When tetragonal BaSrTi₂O₆ (P4mm, no. 99) ([100] axis strained by +2.4%, remaining dimensions unchanged) is calculated with rigid-ion Morse (force field) (remark: without LO-TO splitting), the highest Γ-point phonon frequency is 686 cm^-1. We ran GGA-PBE on monoclinic ZnSnO₃ (C2/m, no. 12) (-0.8% equibiaxial strain in (100)) and found that its longest Zn bond length in the first coordination shell is 2.053 Å and its lattice strain Δd/d0 of the (100) planes is 0.908 %. We ran vdW-DF-C09 on hexagonal CdPbTeSe (P6̄m2, no. 187) and found that its formation energy is -0.2 eV/atom. When monoclinic Ca₄GeN₄ (P2₁/c, no. 14) (+3% (010) biaxial strain, out-of-plane dimension fixed) is calculated with r²SCAN+D3(BJ)-ATM, the me* is 0.35 mₑ. We ran PBE+D3(BJ) on trigonal TiSnS₄ (P3̄m1, no. 164) (-2.4% equibiaxial strain in (0001)) and found that its V/N is 20 A^3/atom. We ran GGA-PBE on tetragonal CdZnTe₂ (P4̄m2, no. 115) (-3% (001) biaxial strain, out-of-plane dimension fixed) and found that its me* is 0.08 mₑ. When cubic SiSn (Pm3̄m, no. 221) (at a pressure of 2 GPa) is calculated with r²SCAN, the N(E) within ~0.2 eV of EF is 0.489 states/eV per atom, the average Fermi velocity is 15.62 10⁵ m/s and the enthalpy difference with respect to the I4̄m2 structure is 195.8 meV atom⁻¹. We ran LDA on bcc Co and found that its N(E) within ~0.2 eV of EF is 1.470 states/eV per atom, its average Fermi velocity is 3.206 10⁵ m/s, its spin polarization near EF is -80.57 % and its maximum local spin moment is 1.714 Bohr magnetons. In the lab, Co (Im-3m) shows an ordered moment of 1.7 μB (film, for Co).